When MgMnVTe₃ in P6̄m2 is calculated with r2SCAN+rVV10, the formation enthalpy is -0.71 eV/atom.
We ran r2SCAN+U on NiCrO₃ in R3c and found that its formation enthalpy is -1.69 eV/atom.
We ran r2SCAN meta-GGA on MgPd₃HgIn in P4mm and found that its formation enthalpy is -0.51 eV/atom.
Experimentally, MoCl4 (phase not stated) has a formation enthalpy of -477 kJ/mol (298 K). We ran r2SCAN+U+rVV10 on molybdenum(IV) chloride in P2/c and found that its formation enthalpy is -1.06 eV/atom.
In experiments on NiB (Cmcm), the formation enthalpy is -46 kJ/mol, or -0.2384 eV/atom (quoted from thermochemical reference data). When nickel monoboride in Pnma is calculated with DFT (PBE), the formation enthalpy is -0.24 eV/atom.
We ran r2SCAN+rVV10 on BaGeOS2 in P212121 and found that its formation enthalpy is -1.79 eV/atom.
When Lu2MnO4 in Fd-3m is calculated with r2SCAN+U, the formation enthalpy is -3.31 eV/atom.
When Lu₂BeO₄ in Cmc2₁ is calculated with r2SCAN meta-GGA, the formation enthalpy is -3.43 eV/atom.
When VCoGa₈ in Fd3̄m is calculated with r2SCAN meta-GGA, the formation enthalpy is -0.12 eV/atom.
When Na3H(OH)2 in Cccm is calculated with DFT (PBE), the formation enthalpy is -1.02 eV/atom.
When KLi₂Ag₃S₃ in P6₃22 is calculated with r2SCAN+rVV10, the formation enthalpy is -0.75 eV/atom.
When HfTi₂N₃Br₃ in P2₁/m is calculated with DFT (PBE), the formation enthalpy is -1.47 eV/atom.
Experimentally, TlF3 (orthorhombic, Pnma) has a formation enthalpy of -1.48 eV/atom. When thallic fluoride in P6₃/m is calculated with HSE06 hybrid DFT, the formation enthalpy is -1.79 eV/atom.
When V5Si3B in P63/mcm is calculated with r2SCAN meta-GGA, the formation enthalpy is -0.68 eV/atom.
We ran r2SCAN+rVV10 on Pb(AsF6)F in P-1 and found that its formation enthalpy is -2.49 eV/atom.
We ran r2SCAN+U+rVV10 on NiCrBr₄ in Pc and found that its formation enthalpy is -0.80 eV/atom.